- ZnFeInO4 (C2/m, #12): r²SCAN+U mean atomic volume 11.9 Å³/atom
- Bi3NiO6 (P-1, #2): r²SCAN+U+rVV10 mean atomic volume 15.2 Å³/atom
- AgBi2Te4 (R-3m): r²SCAN+rVV10 mean atomic volume 31.1 Å³/atom
- ZrNbMoN5 (Cmc21, #36): r²SCAN mean atomic volume 13.2 Å³/atom
- Sc3O5 (C2/c): r²SCAN mean atomic volume 11.9 Å³/atom
- Cu2GaO4 (Imma, #74): r²SCAN+U mean atomic volume 10.1 Å³/atom
- BaFeTe3 (P-1, #2): r²SCAN mean atomic volume 35.3 Å³/atom
- Ni2BO4 (Pnma, #62): r²SCAN+U mean atomic volume 8.8 Å³/atom
- InAlNbSe5 (C2): r²SCAN+rVV10 mean atomic volume 25.9 Å³/atom
- YBiCo2Se5 (P1, #1): r²SCAN+rVV10 mean atomic volume 23.9 Å³/atom
- Bi4O7 (P-1, #2): r²SCAN mean atomic volume 15.7 Å³/atom [observed: volume 15.47 Å³/atom (diffraction)]
- TiSn2 (Fddd, #70): r²SCAN mean atomic volume 22.4 Å³/atom
- FeO2 (I-42d, #122): r²SCAN mean atomic volume 14.8 Å³/atom [observed: FeO2 (P1): volume 14.21 Å³/atom (diffraction)]
- Sr2LaCoO5 (P21/m, #11): r²SCAN+U mean atomic volume 14.9 Å³/atom
- CaRuSb2Te6 (P2/m, #10): r²SCAN mean atomic volume 31.0 Å³/atom
- Ca2Cu3ZnMn2Se8 (Cm, #8): r²SCAN mean atomic volume 23.0 Å³/atom
- CoPdGa2 (Fm-3m, #225): r²SCAN mean atomic volume 13.5 Å³/atom
- MgZrTe3 (Pc, #7): r²SCAN+rVV10 mean atomic volume 33.0 Å³/atom
- La4Zn5P (P-1, #2): r²SCAN mean atomic volume 24.5 Å³/atom
- Rb2RuO4 (Pnma, #62): r²SCAN mean atomic volume 19.9 Å³/atom
- NaFeSe2 (P3m1, #156): r²SCAN mean atomic volume 24.2 Å³/atom
- CuInSn2SiN4 (P21/c, #14): r²SCAN+rVV10 mean atomic volume 14.7 Å³/atom
- LiCo2Rh (P3m1, #156): r²SCAN mean atomic volume 12.0 Å³/atom
- TaNb2N5 (C2/m, #12): r²SCANh mean atomic volume 12.9 Å³/atom